Calculated properties

rocksalt KCl / vdW-DF3-opt2 (remark: without LO-TO splitting) / top zone-centre optical mode: 152 cm^-1 [observed: highest zone-centre phonon = 145.4 cm⁻¹]
monoclinic Cu2GeS3 / HSEsol / V/N: 18.0 Å^3/atom
AlB2-type VB2 / HSE06 / isotropic shear modulus: 274 GPa / tensile modulus (isotropic): 637 GPa / ν (polycrystalline): 0.162 / second-order elastic constant C11: 759 GPa / second-order elastic constant C12: 131 GPa / second-order elastic constant C13: 125 GPa [observed: Young's modulus = 510 GPa]
monoclinic Pb3BiP3O12 (#9) / PBE+D3 / E_f: -1.94 eV/atom